{"compound": "K4SnGeSe2Te2", "space_group": "Pm", "method": "DFT (r2SCAN)", "hole eff. mass (directional harmonic avg.) [m0]": 0.445, "ω_max(Γ) of the simulation cell [1/cm]": 250.7, "mixing enthalpy with respect to P21/m K₂SnSeTe and P21/m K₂GeSeTe [meV atom⁻¹]": -1.227}
{"compound": "OsBiSb", "space_group": "Pmn2₁, no. 31", "method": "PET-OMat-S+D3(BJ) (machine-learned potential)", "remark": "without LO-TO splitting", "top zone-centre optical mode [1/cm]": 231}
{"compound": "Hg₄Zn₃Se₂Te₅", "space_group": "R3m, no. 160", "system": "+2.4% (112̄0) biaxial strain", "method": "HISS+SOC", "E_strain [meV atom⁻¹]": 9.926, "mean biaxial stress (tension positive) [GPa]": 2.156}
{"compound": "tetragonal YOF", "system": "shear strain of +1.5% between the [110] and [001] directions", "experiment": "unstrained YOF (R-3m): band gap 7.2 eV (powder)", "method": "CAM-B3LYP", "calculated min. direct gap [eV]": 9.915}
{"compound": "V₄AlMo₃", "space_group": "Fmmm, no. 69", "method": "hybrid DFT (HSE06)", "lowest q = 0 optical phonon frequency ν_opt (minus sign if imaginary) [1/cm]": 143.9}
{"compound": "NaTe", "space_group": "R3m, no. 160", "method": "DFT-PBEsol", "lowest q = 0 optical phonon frequency ν_opt (minus sign if imaginary) [1/cm]": 45.73}
{"compound": "Ba₄SeS₂Te", "space_group": "Pmmm, no. 47", "method": "DFT (r2SCAN)", "calculated E_gap [eV]": 2.23}
{"compound": "CsLiZrBr4Cl2", "space_group": "C2", "method": "AM05", "formation energy [eV atom⁻¹]": -1.69}
{"compound": "CsRbLi₂I₄", "space_group": "Imm2, no. 44", "system": "-2% (100) biaxial strain", "method": "rSCAN", "E_strain [meV atom⁻¹]": 2.470, "mean biaxial stress (tension positive) [GPa]": -0.473}
{"compound": "NbVAl₂", "space_group": "I4/mmm, no. 139", "method": "hybrid DFT (HSE06)", "V/N [A^3/atom]": 15.3}
{"compound": "Pd₄Au", "space_group": "Immm, no. 71", "method": "vdW-DF3-opt1", "density of states within about 0.2 eV of the Fermi energy [states/eV per atom]": 1.853}
{"compound": "InGaAl₄P₆", "space_group": "P3m1, no. 156", "system": "-1% (0001) biaxial strain", "method": "DFT-PBEsol", "lowest q = 0 optical phonon frequency ν_opt (minus sign if imaginary) [1/cm]": 44.46, "ε∞ (isotropic average)": 9.037, "static refractive index n(0) averaged over directions": 3.006}
{"compound": "TiTa₂V₃N₆", "space_group": "P3m1, no. 156", "method": "DFT-PBEsol", "density of states within about 0.4 eV of the Fermi energy [states/eV per atom]": 0.350, "isotropic shear modulus μ (Hill approximation) [GPa]": 238.8, "VRH Young's modulus [GPa]": 579.6, "second-order elastic constant C11 [GPa]": 621.2, "second-order elastic constant C12 [GPa]": 197.8, "second-order elastic constant C13 [GPa]": 135.8}
{"compound": "Sn₇S₂Se₂Te₃", "space_group": "C2/m, no. 12", "method": "DFT (r2SCAN)", "lowest q = 0 optical phonon frequency ν_opt (minus sign if imaginary) [1/cm]": -70.90}
{"compound": "Y₄LaAl₅", "space_group": "P4/mmm, no. 123", "method": "hybrid DFT (HSE06)", "V/N [A^3/atom]": 24.1}
{"compound": "AlTi₅", "space_group": "P6̄m2, no. 187", "system": "at 10 GPa", "method": "DFT (r2SCAN)", "remark": "without LO-TO splitting", "top zone-centre optical mode [1/cm]": 373}
{"compound": "TiNiSb", "space_group": "P4/nmm", "method": "hybrid DFT (HSE06)", "lowest q = 0 optical phonon frequency ν_opt (minus sign if imaginary) [1/cm]": 64.21}
{"compound": "MgCd4Se3Te2", "space_group": "R3m", "method": "DFT (r2SCAN)", "a-axis length [Å]": 4.435, "lattice parameter c [Å]": 54.35, "ρ_calc [g cm⁻³]": 5.198, "average nearest-neighbor distance [Å]": 2.685}
{"compound": "K₂InBiBr₆", "space_group": "R3, no. 146", "method": "DFT (r2SCAN)", "formation energy [eV atom⁻¹]": -1.40}
{"compound": "Y₃Rh₂Ag", "space_group": "P4/mmm, no. 123", "system": "+1.5% (001) biaxial strain", "method": "PET-OMAD-S (machine-learned potential)", "lowest q = 0 optical phonon frequency ν_opt (minus sign if imaginary) [1/cm]": 55.19}
{"compound": "In₃GaP₃As", "space_group": "Amm2, no. 38", "system": "under biaxial strain of +3% in the (001) plane, other dimensions fixed", "method": "DFT-PBEsol", "remark": "doubtful: the gap is so narrow that the bands may be crossed or inverted", "calculated min. direct gap [eV]": 0.090}
{"compound": "Zn₅Se₄Te", "space_group": "R3m, no. 160", "method": "DFT-PBEsol", "lowest q = 0 optical phonon frequency ν_opt (minus sign if imaginary) [1/cm]": 33.26}
{"compound": "TiV₂Si₆", "space_group": "C222, no. 21", "method": "r²SCAN+SOC", "V/N [A^3/atom]": 13.0}
{"compound": "GaAl₂B₂N₅", "space_group": "Imm2, no. 44", "method": "DFT (r2SCAN)", "lowest q = 0 optical phonon frequency ν_opt (minus sign if imaginary) [1/cm]": 164.3, "directionally averaged lattice thermal conductivity κL at 300 K [W/(m K)]": 69.83, "average lattice thermal conductivity of the isotopically pure crystal at 300 K [W/(m K)]": 72.89}
{"compound": "LiYPdGe", "space_group": "F4̄3m, no. 216", "method": "BEEF-vdW", "calculated E_gap [eV]": 0.34}
{"compound": "Zr2MoPd", "space_group": "P4/mmm", "method": "DFT (r2SCAN)", "density of states within about 0.2 eV of the Fermi energy [states/eV per atom]": 0.612, "mean Fermi velocity ⟨vF⟩ [10⁵ m/s]": 4.007}
{"compound": "CsRb₂Ir₃S₆", "space_group": "Cm, no. 8", "system": "+1% (001) biaxial strain", "method": "hybrid DFT (HSE06)", "calculated min. direct gap [eV]": 2.473, "E_strain [meV atom⁻¹]": 2.592, "mean biaxial stress (tension positive) [GPa]": 1.918}
{"compound": "LaCuS2", "space_group": "P3m1", "system": "at 1 GPa", "method": "DFT (r2SCAN)", "relative volume change [%]": -1.427}
{"compound": "Fr2NbSeBr5", "space_group": "I4mm", "method": "DFT-PBEsol", "remark": "without LO-TO splitting", "top zone-centre optical mode [1/cm]": 334}
{"compound": "SrCa2Te3", "space_group": "P-3m1", "method": "DFT-PBEsol", "lowest q = 0 optical phonon frequency ν_opt (minus sign if imaginary) [1/cm]": 68.84, "ε∞ (isotropic average)": 6.670, "mean linear thermal expansivity at 300 K [10⁻⁶/K]": 15.14, "CTE perpendicular to c at 300 K [10⁻⁶/K]": 15.34, "linear expansion coefficient α∥c at 300 K [10⁻⁶/K]": 14.72, "macroscopic Grüneisen parameter at 300 K": 1.437}
{"compound": "MgAs₂", "space_group": "Pna2₁, no. 33", "method": "DFT (LDA)", "remark": "doubtful", "ε∞ (isotropic average)": 9.467, "static refractive index n(0) averaged over directions": 3.077}
{"compound": "PbSnSSe", "space_group": "P2/m", "system": "-1.5% uniaxial strain along [100], other dimensions held", "method": "r²SCAN+rVV10", "E_strain [meV atom⁻¹]": 1.781, "σ (uniaxial, tension positive) [GPa]": -1.451}